Computed values

## gallium niobate [F-43m, #216], uniaxially strained by +0.75% along [110]
N12 results
atomic volume: 24.6 Å³/atom
experiment: unstrained GaNbO4 (C2): volume 12.59 Å³/atom (diffraction)

## strontium disilicide [P4/nmm, #129]
DFT-r2SCAN results
atomic volume: 23.8 Å³/atom
experiment: SrSi2 (P4332): volume 23.04 Å³/atom (diffraction)

## Y3LuGa3B [Cm]
SG4 results
atomic volume: 21.1 Å³/atom

## AgBiOSe [P4/nmm, #129], (110) biaxial strain, ε = +1.5%
DFT (LDA) results
atomic volume: 18.7 Å³/atom